Computed values

| crystal | symmetry | case | experiment | method | remark | result |
|---|---|---|---|---|---|---|
| CSi7 | Pm | -1.5% uniaxial strain along [100] | - | MACE-MPA-0 (machine-learned potential) | - | volume 18 Å³/atom |
| FeB-type TiSi | Pnma | -1.5% biaxial strain in the (010) plane | - | DFT (PBE) | - | density of states within about 0.2 eV of the Fermi level 0.268 states/eV per atom |
| CoPd2Au2Cu | Pm | -2% biaxial strain parallel to (001) | - | PET-OMat-S (machine-learned potential) | - | volume 15 Å³/atom |
| ordered Hf0.5Zr0.5O2 | P-4m2 | +3% [110] uniaxial strain | - | SCAN | - | calculated smallest direct gap 4.575 eV |
| ordered W0.75Mo0.25Se2 | P-6m2 | at a pressure of 4 GPa | - | GFN1-xTB (tight binding) | - | mean electron effective mass 0.60 m_e |
| In4B2NSb5 | P3m1 | - | - | DFT (PBEsol) | - | formation energy 0.2 eV/atom |
| chromium oxybromide | - | sheet | - | DFT (PBEsol) | - | mean electron effective mass 0.88 m_e |
| Hf5ZrCN5 | Cm | [001] axis strained by -2.4%, remaining dimensions unchanged | - | r2SCAN meta-GGA | doubtful | energy relative to the unstrained cell 10.83 meV/atom |
| lithium chromate | Cmcm | - | - | DFT-LDA | doubtful | mean electron effective mass 3.06 m_e |
| wurtzite GaN | P63mc | - | volume = 11.52 Å³/atom (diffraction) | DFT (PBE) | - | volume 12 Å³/atom |
| LuYAl2O6 | Imm2 | - | - | B3LYP+D3(BJ)-ATM | - | calculated band gap 6.6 eV |
| niobium phosphide | I41md | +3% [001] uniaxial strain | - | DFT (PBEsol) | - | energy relative to the unstrained cell 7.086 meV/atom; uniaxial stress, positive in tension 5.236 GPa |
| GeBi2Te4 | - | sheet, +0.5% in-plane biaxial strain | - | DFT (PBEsol) | - | energy relative to the unstrained cell 0.255 meV/atom; mean in-plane stress, positive in tension 0.535 N/m |
| MnFeCo2Pt2Ni2 | P4/mmm | -1.2% biaxial strain parallel to (001) | - | DFT (PBE) | - | volume 12 Å³/atom |
| Cd3SbAs | Cmme | - | - | DFT (PBEsol) | - | longest distance from Cd to its first shell of neighbours 3.442 Å |
| Ruddlesden-Popper Sr2SnO4 | I4/mmm | +1.6% biaxial strain in the (110) plane | - | r2SCAN meta-GGA | doubtful | hole mass (harmonic mean over directions) 1.440 m_e |
| PbSrF4 | R-3m | cell parameters taken from BaSrF4 | - | optB88-vdW | without LO-TO splitting | highest zone-center phonon frequency 289 cm-1 |
| 2H-tungsten diselenide | P63/mmc | +2% [11-20] uniaxial strain | unstrained WSe2 (P63/mmc): band gap = 1.2 eV (indirect) | LAK | - | calculated band gap 1.0 eV |
| W2Ni | Fm-3m | - | - | EAM (force field) | - | longitudinal speed of sound in a polycrystal 4.213 km/s; transverse speed of sound in a polycrystal 1.699 km/s; elastic Debye temperature 223.2 K |
| Ti2P2As3I3 | Cm | -3% uniaxial strain along [010] | - | PBE+D3(BJ) | - | density of states within about 0.2 eV of the Fermi level 0.391 states/eV per atom; energy relative to the unstrained cell 4.637 meV/atom; uniaxial stress, positive in tension -2.125 GPa |
| NbMoSe3Te | P3m1 | +0.8% biaxial strain in the (0001) plane | - | DFT-LDA | - | volume 22 Å³/atom |
| ScNiBi | F-43m | on the lattice of ScNiSb | - | r2SCAN meta-GGA | - | shear modulus (Hill average) 72.82 GPa; Young's modulus (Hill average) 184.6 GPa; elastic constant C11 241.7 GPa; elastic constant C12 77.82 GPa; elastic constant C44 67.32 GPa |
| In5AlSb4As2 | Cm | - | - | PET-OMAD-S (machine-learned potential) | - | lowest optical phonon at the zone centre (negative if imaginary) 33.39 cm⁻¹ |
| ordered Mg0.5Cd0.5S | R-3m | - | - | DFT (PBE) | - | volume 19 Å³/atom |
| Cs2PbSnBr6 | P4/mmm | +2.4% [100] uniaxial strain | - | PBE0 | - | calculated band gap 2.4 eV |
| ordered Cd0.75Zn0.25S | P-43m | -0.5% biaxial strain parallel to (001) | - | PET-OMat-S (machine-learned potential) | without LO-TO splitting | highest zone-center phonon frequency 284 cm-1 |
| MgGeSi2P4 | I-4 | - | - | PET-OMat-S (machine-learned potential) | - | volume 21 Å³/atom |
| Ba2SrTi3O9 | Cmmm | -1.5% uniaxial strain along [001] | - | MACE-MPA-0+D3(BJ) (machine-learned potential) | - | volume 12 Å³/atom |
| ordered FeSe0.5Te0.5 | P-6m2 | -1.5% [1-100] uniaxial strain | - | SevenNet-l3i5 (machine-learned potential) | - | energy relative to the unstrained cell 1.279 meV/atom; uniaxial stress, positive in tension -1.616 GPa |
| AuAlSSe | Cc | cell parameters taken from AgAlSSe | - | r2SCAN meta-GGA | - | mean electron effective mass 0.41 m_e |
| Si3N4 | Fd-3m | on the lattice of Ge3N4 | unstrained Si3N4 (cubic spinel, Fd-3m): band gap = 4.8 eV (powder, soft X-ray absorption and emission spectroscopy) | HSE06@PBE | - | calculated smallest direct gap 4.018 eV |
| cubic perovskite lead hafnate | - | Pmmm initial structure | - | r2SCAN meta-GGA | doubtful: it includes the strain energy of another functional's geometry | formation energy -2.7 eV/atom |